Task: estimate the GGA-PBEsol result for Hf4Zr4Ir4CoNi3 (No. 215).
Answer: magnetic moment 0.1 μB per atom

Q: What does HISS give for FeOs2RuAl8 (No. 6)?
A: The magnetic moment is 0.2 μB per atom.

Task: estimate the rVV10 result for SbVS4 (No. 12).
Answer: magnetic moment 0.0 μB per atom

Q: What does GGA-PBEsol give for a (110)-oriented surface of BaRu2O8 (No. 12) (4.7 Å slab)?
A: The magnetic moment is 0.2 μB per atom.

Q: What does GGA-PBEsol give for a thin (110)-oriented layer of Mg2Sc3Ni2 (slab thickness of about 11 Å, surface indexed in the ordered cell)?
A: The magnetic moment is 0.1 μB per atom.

Q: What does r2SCAN+rVV10 give for MnAg3Se4 (No. 121)?
A: The magnetic moment is 0.3 μB per atom.

Task: estimate the GGA-PBEsol result for V4Mn7NiGa4 (No. 215) (remark: doubtful).
Answer: magnetic moment 0.3 μB per atom

Q: What does vdW-DF-cx give for Mn4VFeAl2 (P4/mmm) (remark: doubtful)?
A: The magnetic moment is 0.6 μB per atom.

Task: estimate the TM result for NdIrP (No. 109).
Answer: magnetic moment 1.0 μB per atom

Q: What does GGA-PBEsol give for a (100) film of MgMnGe (about 8 Å thick, with Ga for the outermost Mg)?
A: The magnetic moment is 0.8 μB per atom.

Q: What does GAM give for CrMoFe8Rh2 (No. 115) (remark: doubtful)?
A: The magnetic moment is 2.1 μB per atom.

Q: What does WC give for PuBi (plutonium bismuthide) (No. 225) (remark: not the ground state)?
A: The magnetic moment is 2.5 μB per atom.

Q: What does HISS give for the (10-11) surface of Mn3Ga4 (R-3m) (3.5 Å film)?
A: The magnetic moment is 1.7 μB per atom.

Q: What does MS-PBEl give for TaNbMnRu3 (I4/mmm)?
A: The magnetic moment is 0.7 μB per atom.

Task: estimate the WC result for MnRhTe (No. 216).
Answer: magnetic moment 1.3 μB per atom

Q: What does HSE give for ScZrCo2 (No. 225) (remark: doubtful)?
A: The magnetic moment is 0.3 μB per atom.

Task: estimate the r²SCAN result for Ru2Ge3 (No. 139).
Answer: magnetic moment 0.3 μB per atom

Task: estimate the HSE12 result for CaEuPBr (No. 10).
Answer: magnetic moment 1.8 μB per atom

Task: estimate the HSE result for a (001)-oriented surface of UBi2 (uranium dibismuthide) (No. 129) (8.8 Å slab) (remark: not the ground state).
Answer: magnetic moment 0.9 μB per atom

Q: What does HSE give for ordered PuAs0.25P0.75 (No. 221)?
A: The magnetic moment is 2.5 μB per atom.

Task: estimate the LDA result for a (100)-oriented surface of Ti2Pt3Zn (No. 12) (4.1 Å slab).
Answer: magnetic moment 0.0 μB per atom

Q: What does r2SCAN+rVV10 give for CrSCl (Pmmn)?
A: The magnetic moment is 1.0 μB per atom.

Task: estimate the LDA result for MnFeNiGa (F-43m).
Answer: magnetic moment 1.0 μB per atom
As measured, MnFeNiGa (F-43m) has a saturation moment per atom of 0.8625 μB (5 K, SQUID magnetometry).

Q: What does HISS give for a thin (010)-oriented layer of CaPtGa2 (thickness ≈ 10 Å, Eu substituted for the outermost Ca)?
A: The magnetic moment is 0.9 μB per atom.

Q: What does TASK give for KRhF6 (No. 166)?
A: The magnetic moment is 0.2 μB per atom.

Q: What does GGA-PBEsol give for a (010)-oriented surface of Gd2B3C2 (No. 65) (13.6 Å slab)?
A: The magnetic moment is 2.0 μB per atom.

Task: estimate the r²SCAN result for a thin (100)-oriented layer of CrCo5 (parent-cubic {110} orientation, with a thickness of about 7 Å) (remark: doubtful).
Answer: magnetic moment 0.9 μB per atom

Task: estimate the GGA-PBEsol result for a (010)-oriented surface of Tb2Fe2CSi2 (No. 12) (5.8 Å slab).
Answer: magnetic moment 1.9 μB per atom

Q: What does HISS give for the (101) surface of Co2Al3 (I4/mmm) (8.6 Å film)?
A: The magnetic moment is 0.4 μB per atom.

Q: What does GGA-PBEsol give for RuCo2GeSi2 (No. 99)?
A: The magnetic moment is 0.1 μB per atom.

Q: What does LDA give for NiGaSn2O6 (No. 146)?
A: The magnetic moment is 0.1 μB per atom.

Task: estimate the GGA-PBEsol result for TiMnSb (P63/mmc) (remark: doubtful).
Answer: magnetic moment 0.6 μB per atom